Calculated properties

Mg2MnCl6, O substitutional on Cl (OCl) (next to 1 Mg and 2 Mn) in a sheet, 1 out of 18 by vdW-DF-cx => IP 6.20 eV
Zr2ZnN in R-3m by PBEsol => lowest optical phonon frequency at Γ (imaginary shown as negative) 123.5 cm^-1
BaLaTe2 in R3m, neutral Ba monovacancy (VBa), supercell size: 28 atoms by HSE06 => D(E) averaged from about 0.4 eV below to about 0.4 eV above EF 0.437 states/eV per atom
AuCuSn in P4/nmm by r2SCAN => average volume per atom 18.2 Å³/atom
Hf3Zr2Se10, neutral Se monovacancy (VSe) (site 3 of 5) in a sheet, supercell size: 30 atoms by HSEsol (remark: doubtful: the k-mesh, or the interpolation on it, may be too coarse) => total magnetization of the cell 0.000 μB, maximum local spin moment 0.000 μB
Ba2GeTe5 in Cm, neutral Ba monovacancy (VBa), vs. pure elements, 32 atoms/cell by MS1 (remark: doubtful: it includes the strain energy of another functional's geometry) => E_f 4.79 eV
Ba2Pd4SnSb3 in C222, Ni substitutional on Pd (NiPd) (site 2 of 3), 1 out of 12 by BEEF-vdW => D(E) averaged from about 0.4 eV below to about 0.4 eV above EF 0.540 states/eV per atom
Si4Se3S in C2 by r²SCAN+rVV10 => average nearest-neighbor distance around S (CN = 2) 2.163 angstrom, average nearest-neighbor distance around Se (CN = 2) 2.305 angstrom
PtPdNi2Si2 in P4mm by HSE06 => average volume per atom 12.5 Å³/atom
elpasolite-type K2LiFeF6 in Fm-3m by r2SCAN => theoretical maximum bandgap in the neighbourhood of the Fermi energy 2.663 eV, theoretical occupied-unoccupied gap 2.663 eV
V3W in Fm-3m, neutral V-on-W antisite, 32-atom cell by r2SCAN (remark: doubtful: the average over energy may be far from the value at the Fermi level itself, and can even change the other way) => D(E) averaged from about 0.4 eV below to about 0.4 eV above EF 1.359 states/eV per atom
BaVAsO6 in P312 by SevenNet-0 (machine-learned potential) => elastic constant C44 29.49 GPa, polycrystalline Poisson's ratio ν (Hill average) 0.333, longitudinal sound velocity vl (polycrystalline) 5.400 km s⁻¹, shear sound speed (polycrystalline) 2.703 km s⁻¹, θD from elastic constants 371.6 K
Sr2PtZn3Ge4 in P-4m2, neutral antisite Pt on the Ge sublattice (PtGe) (site 1 of 3), supercell size: 30 atoms by r2SCAN => mean outward NN displacement Δr around the defect 0.004 angstrom, largest displacement magnitude among host-lattice atoms 0.238 angstrom
Rb2KTa3O9 in P3m1 by PBEsol => elastic constant C44 43.58 GPa, maximum phonon frequency at Γ (simulation cell) 864.4 cm^-1, polycrystalline Poisson's ratio ν (Hill average) 0.340, longitudinal sound velocity vl (polycrystalline) 5.497 km s⁻¹, shear sound speed (polycrystalline) 2.705 km s⁻¹, θD from elastic constants 385.3 K
MgNi2O4 in C2/m, Ge substituting for Ni (site 1 of 3), 1 in 8 by PBEsol+DMFT => largest persistent d-electron local moment in the paramagnet 1.826 μB, largest instantaneous d-shell magnetic moment 1.873 μB
Ta2Pd3 in I4/mmm by PBEsol => heat of formation -0.35 eV/atom
delafossite CuFeO2, Zn substitutional on Cu (ZnCu), dopant: Zn, 25% by mBEEF => D(E) averaged from about 0.4 eV below to about 0.4 eV above EF 0.376 states/eV per atom, electron spin polarization in an energy window around EF -99.59 %, total magnetization of the cell 19 μB, maximum local spin moment 4.084 μB
InSb in P42/mnm by PBEsol => average volume per atom 36.7 Å³/atom [observed: InSb (F-43m): volume 33.98 Å³/atom (diffraction)]
VSiTe in P4/nmm, Se substituting for Te, 1 in 8 by rVV10 => ΔE_sub -0.49 eV
Ta3In in Pm-3n, Ag substituting for In, 1 in 8 by HSE06 => ΔE_sub 0.87 eV
Ir3Pt in C2/m, Ni substitutional on Pt (NiPt), 1 out of 9 by PBEsol => ΔE_sub -0.22 eV
WRh3 in P63/mmc by PBEsol => average volume per atom 13.9 Å³/atom [observed: volume 14.00 Å³/atom (diffraction)]
CsKAcBiTe4 in P2/m by SCAN (remark: doubtful) => effective mass of electrons 0.25 m0
Zr5NiPt2 in P-4m2 by HSE06 (remark: doubtful: it includes the strain energy of another functional's geometry) => heat of formation -0.60 eV/atom